First-principles data

GGA-PBEsol run on AgCuAl2 (P-6m2), (11-20) surface, 8.5 Å film finished: DOS near EF (about ±0.2 eV) = 0.359 states/eV per atom
GGA-PBEsol run on Mg3ZnSe2S2 (Cmmm) (remark: doubtful: the cell and its end members may not have kept one structure) finished: mixing energy relative to Mg3ZnS4 and Mg3ZnSe4 in the Cmmm structure = 27.25 meV per atom
PW91 run on ordered Mg0.8Cd0.2Se (#8), neutral Se vacancy defect (site 1 of 5), supercell size: 30 atoms finished: calculated largest energy gap near the Fermi level = 1.608 eV, calculated HOMO-LUMO gap = 1.608 eV
PBE+D3(BJ) run on BiSbSTe2 (#160), atomically thin sheet, 3 ML (remark: doubtful: the gap is so narrow that the bands may be crossed or inverted) finished: calculated Eg (direct) = 0.078 eV
DFT-LDA run on Cr5Te8 (P-3m1), V substituting for Cr (site 2 of 3), 20% V finished: DOS near EF (about ±0.4 eV) = 0.530 states/eV per atom, spin polarization around the Fermi energy = 57.20 %, total spin magnetic moment of the cell = 12.79 μ_B, largest single-site spin moment (m_max) = 2.878 μ_B
r2SCAN meta-GGA run on YCI, atomically thin sheet finished: work function = 4.36 eV
GGA-PBEsol run on beta-MoB2 (#166), neutral H interstitial, supercell size: 24 atoms finished: DOS near EF (about ±0.4 eV) = 0.264 states/eV per atom
GGA-PBEsol run on ferroelectric LiNbO3 (#161) finished: length of lattice vector a = 5.130 angstrom, density = 4.676 g/cc, mean nearest-neighbour distance = 1.916 angstrom, mean separation ⟨d⟩ between niobium and its 6 closest neighbors = 1.999 angstrom; vs lab value: a = 5.15, c = 13.867 Å (298 K), density = 4.7 g/cm³ (single crystal, Li-deficient)
HSE06@PBE run on α-quartz SiO2 (#154), (0001) slab, 7.3 Å thick film finished: calculated E_gap = 5.54 eV; vs lab value: bulk SiO2 (quartz, P3121): band gap = 9.0 eV (approximate)
PBE0@PBE run on rocksalt BaSe (#225), (001) slab, 6.7 Å thick film finished: ionization potential = 5.18 eV; vs lab value: BaSe (cubic, Fm-3m): ionisation energy = 4.7 eV (298 K, photoelectric threshold)
GGA-PBEsol run on Cu5Zn (#164), (10-10) slab, 8.8 Å thick film (remark: doubtful) finished: DOS near EF (about ±0.2 eV) = 0.301 states/eV per atom
WC run on Cu3Sn (#194) finished: calculated E_gap = 0.00 eV; vs lab value: Cu3Sn (phase not stated): band gap = 0 eV (a metal, no gap)
PW91 run on VTiCN (#160), Hf dopant on a Ti site, 1 in every 7 substituted (remark: doubtful: it includes the strain energy of another functional's geometry) finished: ΔE_sub = 0.41 eV
HSE06@PBE run on GeSnSSe (#160), (11-20) slab, 8.0 Å thick film finished: electron affinity (EA) = 3.69 eV
GGA-PBE run on NiAg3 (#221), (111) slab, 9.0 Å thick film finished: work function = 4.64 eV
PBE+D3 run on chalcopyrite CdSnAs2, (110) slab, 6.5 Å thick film finished: ionization potential = 4.88 eV
WC run on Ti3VO8 (#8) (remark: doubtful: it includes the strain energy of another functional's geometry) finished: formation energy = -2.91 eV/atom
GGA-PBEsol run on FeCo5 (P-6m2), Al substituting for Co (site 2 of 3), 20% Al finished: length of lattice vector a = 2.536 angstrom, unit cell dimension c = 11.79 angstrom, doped-site bond distance d_avg, averaged over the 12 nearest neighbours = 2.499 angstrom, per-atom volume change ΔV/V0 = 4.132 %
r2SCAN meta-GGA run on ordered Si0.5Ge0.5 (#15), (001) slab, 9.6-Å-thick slab passivated with hydrogen finished: electron affinity (EA) = 3.81 eV
r2SCAN+SOC run on CaCuP (P63/mmc), Au substituting for Cu, 1 in 8 (remark: doubtful: the average over energy may be far from the value at the Fermi level itself, and can even change the other way) finished: DOS near EF (about ±0.4 eV) = 0.169 states/eV per atom
r2SCAN+D4 run on fluorite-type LaH2 (#225), (110) slab, 9.9 Å thick film finished: surface energy per unit area = 1.04 J/m^2
GGA-PBEsol run on WS2, atomically thin sheet finished: ionization potential = 5.74 eV
GGA-PBE run on γ-CuBr (F-43m) finished: average volume per atom = 23.4 Å³ per atom; vs lab value: volume = 23.09 Å³/atom (diffraction)
GGA-PBE run on PdNiSi2 (Pmc21), (010) surface, 17.8 Å film finished: DOS near EF (about ±0.2 eV) = 0.422 states/eV per atom